Zr₃TiCo₄Si₄ (zirconium titanium cobalt silicide) [I4mm]
functional: SevenNet-0 (machine-learned potential)
volume: 14.7 Å³/atom

TiRh5 [Cmmm], -2% uniaxial strain along [001]
functional: DFT (r2SCAN)
volume: 13.8 Å³/atom

Mo3Cu2Al [P4/mmm]
functional: r2SCAN-L
volume: 14.3 Å³/atom

NbW₃S₈ (niobium tungsten sulfide) [R-3m]
functional: GFN1-xTB (tight binding)
volume: 16.4 Å³/atom

CaZnOSe [P6₃mc]
functional: DFT (PBEsol)
volume: 18.3 Å³/atom

Ga₂AlB₂N₅ [R3m]
functional: DFT (PBEsol)
volume: 9.0 Å³/atom

Cs₂GeCl₅Br [I4mm], uniaxial strain ε = -0.8% along [110]
functional: HISS
volume: 31.9 Å³/atom

SrCdNBr [R-3m]
functional: DFT-LDA
volume: 19.8 Å³/atom

PdAg [P-6m2]
functional: DFT (PBEsol)
volume: 15.5 Å³/atom

In₄Al₃NP₆ [R3m]
functional: HISS
volume: 21.6 Å³/atom

intermetallic Ti₄Ru₃Al [P4/mmm]
functional: hybrid DFT (HSE06)
volume: 14.6 Å³/atom

Zr₃TiBi₂As₂ (zirconium titanium bismuth arsenide) [P3m1]
functional: DFT-LDA
volume: 21.2 Å³/atom

Ba₂LaNbO₆ (barium lanthanum niobium oxide) [R-3], -1.6% (0001) biaxial strain
functional: MACE-MPA-0 (machine-learned potential)
volume: 16.5 Å³/atom
observed: unstrained Ba2LaNbO6 (C2/m): volume = 16.10 Å³/atom (diffraction)

double perovskite Ba₂ScTaO₆
functional: OFR2
volume: 13.8 Å³/atom

intermetallic Ni₅Al₃ [Cmmm]
functional: DFT-LDA
volume: 10.9 Å³/atom

intermetallic AgCu₂Al₄ [Cmmm]
functional: DFT (PBEsol)
volume: 15.1 Å³/atom

Al2SeSBr2 [P-1]
functional: optB88-vdW
volume: 27.5 Å³/atom

kesterite Cu₂ZnGeS₄ [I-4]
functional: hybrid DFT (HSE06)
volume: 18.9 Å³/atom

intermetallic Sr₂Ag₃In [Cm], pressurized to 1 GPa
functional: PET-MAD-S 1.6 (machine-learned potential)
volume: 26.0 Å³/atom

wurtzite GaP [P63mc], +1.5% biaxial strain in the (10-10) plane
functional: DFT-LDA
volume: 20.1 Å³/atom
observed: unstrained GaP (F-43m): volume = 20.24 Å³/atom (diffraction)

Sc₃MgO (scandium magnesium oxide) [Pm-3m]
functional: DFT (PBEsol)
volume: 17.5 Å³/atom

RbICl₂ [R-3m]
functional: PET-MAD-S 1.6 (machine-learned potential)
volume: 33.7 Å³/atom

Ba₄YLu₃O₁₀ (barium yttrium lutetium oxide) [C2]
functional: r2SCAN+D3(BJ)-ATM
volume: 17.9 Å³/atom

CuSn [P6/mmm]
functional: DFT (r2SCAN)
volume: 19.1 Å³/atom
observed: CuSn (P63/mmc): volume = 19.33 Å³/atom (diffraction)

AlB2-type BaGa2 [P6/mmm]
functional: GAM
volume: 31.9 Å³/atom

intermetallic CaPdGa₂Sn [I4mm]
functional: PET-OMat-S (machine-learned potential)
volume: 21.9 Å³/atom

ThSi2-type YSi₂, -1.5% (110) biaxial strain
functional: PET-OMat-S (machine-learned potential)
volume: 18.9 Å³/atom
observed: unstrained YSi2 (P6/mmm): volume = 17.71 Å³/atom (diffraction)

In₂BAl₂Sb₅ [Imm2]
functional: SCAN+rVV10
volume: 28.5 Å³/atom

CuSbSiTe₄ [I-4]
functional: DFT (r2SCAN)
volume: 33.5 Å³/atom

MgScNO [P4/mmm]
functional: PET-OMat-S+D3(BJ) (machine-learned potential)
volume: 10.5 Å³/atom

Al₆PAs₅ [P-4m2], pressurized to 1 GPa
functional: PET-OMat-S (machine-learned potential)
volume: 22.8 Å³/atom

Sc3Ru2Ga [P4/mmm]
functional: HSE12s
volume: 17.1 Å³/atom